Computed values

With DFT-r2SCAN, we obtain for TaFe (Pm-3m) (spins up-up-down-down) a calculated band-gap energy of 0.00 eV.
Calculations on Bi2Ga2S3Te3 (R3m) with DFT-HSE06 yield a calculated band-gap energy of 0.47 eV.
With DFT (LDA), we obtain for BaSiP2O8 (C2/m) (-0.8% biaxial strain in the (001) plane) a calculated band-gap energy of 5.42 eV.
With PBEsol+DMFT, we obtain for ReNi7 (Fm-3m) a calculated band-gap energy of 0.00 eV.
With optB88-vdW, we obtain for Cu9In2Ge (P4/mmm) (biaxial ε_∥ = +2%, (110) plane) a calculated band-gap energy of 0.00 eV.
Calculations on chalcopyrite ZnSnSb2 (uniaxial [110] strain of +1.6%) with DFT-r2SCAN (remark: doubtful: the gap is so narrow that the bands may be crossed or inverted) yield a calculated band-gap energy of 0.10 eV. Experiment gives unstrained ZnSnSb2 (I-42d) a band gap of 0.4 eV.
Calculations on NaBaVF6 (P312) (biaxial ε_∥ = -0.5%, (0001) plane) with DFT-PBEsol (remark: doubtful: the gap is so narrow that the bands may be crossed or inverted) yield a calculated band-gap energy of 0.12 eV.
With DFT-r2SCAN, we obtain for ZnBi2O6 (C2) a calculated band-gap energy of 0.00 eV. Experimentally, ZnBi2O6 (P42/mnm) has a band gap of 1.8 eV (approximate, n-type conducting).